Na3BaGe3 (C2/m)
functional: r²SCAN
cell volume per atom: 29 Å3/atom

ZrTi2 (P6/mmm)
functional: r²SCAN
cell volume per atom: 20 Å3/atom

CuMg14ZnO16 (Cmmm)
functional: r²SCAN+U
cell volume per atom: 9 Å3/atom

ScNi4Zn8 (I4/mmm)
functional: r²SCAN
cell volume per atom: 13 Å3/atom

alpha-La2W2O9
functional: r²SCAN
cell volume per atom: 13 Å3/atom
measured: volume 13.37 Å³/atom (293 K, diffraction)

Mg2CdO3 (Immm)
functional: r²SCAN
cell volume per atom: 11 Å3/atom

Y5AuSe4 (I4/m)
functional: r²SCAN+rVV10
cell volume per atom: 24 Å3/atom

ordered Mg0.2Zn0.8S (P3m1)
functional: r²SCAN
cell volume per atom: 20 Å3/atom

Sn3Te2Se (P-3m1)
functional: r²SCAN
cell volume per atom: 30 Å3/atom

Pr3GeN (Pm-3m)
functional: r²SCAN+rVV10
cell volume per atom: 24 Å3/atom

Zr6OsSb2 (P-62m)
functional: r²SCAN
cell volume per atom: 22 Å3/atom

CuMg2InS4 (Pmn21)
functional: r²SCAN
cell volume per atom: 22 Å3/atom